Calculated properties

ordered Hf0.25Ti0.75O2 in C222 by LDA => calculated largest energy gap near the Fermi level 2.199 eV, calculated energy of the lowest unoccupied state relative to the highest occupied state 2.199 eV
ordered Cd0.25Zn0.75O in Pm by PBE+U => calculated largest energy gap near the Fermi level 0.478 eV, calculated energy of the lowest unoccupied state relative to the highest occupied state 0.478 eV; vs lab value: Cd0.25Zn0.75O (alloy, P63mc): band gap 2.46 eV (film, near-band-edge luminescence)
ordered Ge1.5Si1.5N4 in Imm2, In replacing Ge (4-fold site), substituted fraction x = 1/6 by SCAN => calculated largest energy gap near the Fermi level 2.762 eV, calculated energy of the lowest unoccupied state relative to the highest occupied state 0.000 eV
germanium monotelluride (GeTe), sheet by LDA => calculated largest energy gap near the Fermi level 0.890 eV, calculated energy of the lowest unoccupied state relative to the highest occupied state 0.890 eV
lithium hexafluoroniobate (LiNbF6) in R-3, Ta replacing Nb, substituted fraction x = 1/4 by HSE06@PBE => calculated largest energy gap near the Fermi level 8.117 eV, calculated energy of the lowest unoccupied state relative to the highest occupied state 8.117 eV
HfBaO2S in P4mm by HSE06@PBE => calculated largest energy gap near the Fermi level 4.232 eV, calculated energy of the lowest unoccupied state relative to the highest occupied state 4.232 eV
ordered Hf0.5Zr0.25Ti0.25O2 in Pm, neutral O vacancy (next to 1 Hf and 2 Zr), periodic cell with 24 atoms by B3LYP => calculated largest energy gap near the Fermi level 3.469 eV, calculated energy of the lowest unoccupied state relative to the highest occupied state 1.099 eV
lanthanum aluminum oxide (LaAlO3) in Imma, Ce replacing La, dopant: Ce, 25% by HSE03 (remark: doubtful) => calculated largest energy gap near the Fermi level 3.111 eV, calculated energy of the lowest unoccupied state relative to the highest occupied state 3.111 eV; vs lab value: undoped LaAlO3 (perovskite): band gap 5.6 eV (d-state bandgap)
Al2InP2As in P3m1 by PBE0 => calculated largest energy gap near the Fermi level 2.761 eV, calculated energy of the lowest unoccupied state relative to the highest occupied state 2.761 eV
ordered In0.5Al0.5N in P3m1, Cd replacing Al, substituted fraction x = 1/9 by GGA-PBEsol => calculated largest energy gap near the Fermi level 0.960 eV, calculated energy of the lowest unoccupied state relative to the highest occupied state 0.000 eV; vs lab value: In0.5Al0.5N (alloy, wurtzite, P63mc): optical gap 2.56 eV (film, sputtered on sapphire, degenerate n-type 10^20-10^21 cm-3, Burstein-Moss shifted)
alpha-silicon nitride in P31c, O replacing N (site 2 of 4), substituted fraction x = 1/16 by GFN1-xTB (tight binding) => calculated largest energy gap near the Fermi level 4.087 eV, calculated energy of the lowest unoccupied state relative to the highest occupied state 0.000 eV; vs lab value: undoped Si3N4 (P31c): optical gap 5.6 eV (powder, diffuse reflectance edge)
SrCdF4 in R-3m by GGA-PBEsol => calculated largest energy gap near the Fermi level 4.066 eV, calculated energy of the lowest unoccupied state relative to the highest occupied state 4.066 eV
AlGa2As3 in P1 by LDA => calculated largest energy gap near the Fermi level 0.754 eV, calculated energy of the lowest unoccupied state relative to the highest occupied state 0.754 eV
MgB2TiO6 in R-3 by HSE03 => calculated largest energy gap near the Fermi level 4.203 eV, calculated energy of the lowest unoccupied state relative to the highest occupied state 4.203 eV
ordered Sn0.5Ge0.5O2 in P-421m by GGA-PBEsol => calculated largest energy gap near the Fermi level 0.950 eV, calculated energy of the lowest unoccupied state relative to the highest occupied state 0.950 eV
sinoite (disilicon dinitride oxide), Cl replacing O, substituted fraction x = 1/6 by HSE06@PBE => calculated largest energy gap near the Fermi level 4.412 eV, calculated energy of the lowest unoccupied state relative to the highest occupied state 1.119 eV, M_tot per cell 1 μ_B, maximum atom-resolved spin moment 0.167 μ_B
GaB4N5 in R3m, C replacing N (site 1 of 5), dopant: C, 6.67% by LDA (remark: doubtful) => calculated largest energy gap near the Fermi level 1.536 eV
ordered SnS1.5Se0.5 in P3m1 by HSE => calculated largest energy gap near the Fermi level 1.569 eV, calculated energy of the lowest unoccupied state relative to the highest occupied state 1.569 eV
LaCsS2 in R-3m, P replacing S, substituted fraction x = 1/14 by GGA-PBE => calculated largest energy gap near the Fermi level 1.550 eV, calculated energy of the lowest unoccupied state relative to the highest occupied state 0.158 eV
wurtzite cadmium(II) sulfide in P63mc, Mn replacing Cd, substituted fraction x = 1/18 by HSE => calculated largest energy gap near the Fermi level 2.154 eV, calculated energy of the lowest unoccupied state relative to the highest occupied state 2.154 eV, M_tot per cell 5 μ_B, maximum atom-resolved spin moment 4.447 μ_B; vs lab value: undoped CdS (wurtzite, P63mc): band gap 2.42 eV (at Γ)
Ba3HfZr2O9 in P4/mmm, Sr substituting for Ba (site 1 of 2), 1 in 6 by GGA-PBE => calculated largest energy gap near the Fermi level 3.354 eV, calculated energy of the lowest unoccupied state relative to the highest occupied state 3.354 eV
BeTeO4 in I-4 by GGA-PBEsol => calculated largest energy gap near the Fermi level 2.675 eV, calculated energy of the lowest unoccupied state relative to the highest occupied state 2.675 eV
MgLi6Cl8 in I4/mmm, Co replacing Li, substituted fraction x = 1/12 by GGA-PBEsol => calculated largest energy gap near the Fermi level 2.633 eV, calculated energy of the lowest unoccupied state relative to the highest occupied state 1.241 eV
Sn2KBr5 in I4/mcm, neutral Br vacancy (4-fold site), periodic cell with 32 atoms by TPSS => calculated largest energy gap near the Fermi level 2.460 eV, calculated energy of the lowest unoccupied state relative to the highest occupied state 0.000 eV